In experiments on ThOTe (P4/nmm), the volume is 21.47 Å³/atom (diffraction). Within DFT-HSE06, ThOTe (space group P4/nmm, No. 129) is found to have a cell volume per atom of 24.4 Å^3/atom.
Ni2Ge (space group C2/c, No. 15) was studied in DFT-r2SCAN, where its cell volume per atom equals 12.0 Å^3/atom.
Ga3CdLa4 (space group Cm, No. 8) was studied in DFT-r2SCAN, where its cell volume per atom equals 29.1 Å^3/atom.
Within DFT-r2SCAN, Al2Zn3Ba (space group C2, No. 5) is found to have a cell volume per atom of 20.5 Å^3/atom.
Cu2IrLa4Si3HI (space group R3m, No. 160) was studied in DFT-r2SCAN, where its cell volume per atom equals 22.3 Å^3/atom.
Within DFT-r2SCAN, Ni2Zr2Hf (space group C2/m, No. 12) is found to have a cell volume per atom of 17.9 Å^3/atom.
Within HSEsol, Pb26RbSe26F (space group Fm-3m, No. 225) is found to have a cell volume per atom of 28.3 Å^3/atom.
Within DFT-r2SCAN, Sr4Mg3 (space group I4/mmm) is found to have a cell volume per atom of 40.1 Å^3/atom.
Ga23SbB8N32 (space group P1, No. 1) was studied in DFT-HSE06, where its cell volume per atom equals 10.5 Å^3/atom.
Within DFT-r2SCAN, Ni5Te3 (space group Pmmn, No. 59) is found to have a cell volume per atom of 16.3 Å^3/atom.
Cs2CuP (space group Cmcm) was studied in r2SCAN+rVV10, where its cell volume per atom equals 31.9 Å^3/atom.
Within r2SCAN+rVV10, SnHf2BaSe2S4 (space group Pmn2_1, No. 31) is found to have a cell volume per atom of 24.3 Å^3/atom.
LiAlC (space group F-43m) was studied in r2SCAN+rVV10, where its cell volume per atom equals 9.7 Å^3/atom.
Within DFT-r2SCAN, Al4Cu3Ni (space group Im-3m, No. 229) is found to have a cell volume per atom of 12.6 Å^3/atom.
WRb2SiN4 (space group F-43m, No. 216) was studied in DFT-r2SCAN, where its cell volume per atom equals 17.3 Å^3/atom.
Lu7TlGe4O20 (space group Pc, No. 7) was studied in DFT-r2SCAN, where its cell volume per atom equals 13.6 Å^3/atom.
VLa2O5 (space group Pnma, No. 62) was studied in DFT-HSE06, where its cell volume per atom equals 15.3 Å^3/atom.
sulvanite-type TaCu3Se4 was studied in DFT-r2SCAN, where its cell volume per atom equals 22.7 Å^3/atom.
In the lab, Ir2BaP2 (I4/mmm) shows a volume of 19.58 Å³/atom (diffraction). Within DFT-r2SCAN, Ir2BaP2 (space group C2/c, No. 15) is found to have a cell volume per atom of 20.0 Å^3/atom.
Mo5O12 (space group P2_13, No. 198) was studied in r2SCAN+U, where its cell volume per atom equals 19.1 Å^3/atom.
ReW4 (space group I4/m, No. 87) was studied in DFT-r2SCAN, where its cell volume per atom equals 15.7 Å^3/atom.
Within HSEsol, Sn2CdMgAs4 (space group I-4, No. 82) is found to have a cell volume per atom of 27.2 Å^3/atom.
InTlP2 (space group I-42d, No. 122) was studied in DFT-r2SCAN, where its cell volume per atom equals 26.6 Å^3/atom.
Sr2SnGe3(PO4)6 (space group Cm) was studied in DFT-PBEsol, where its cell volume per atom equals 12.2 Å^3/atom.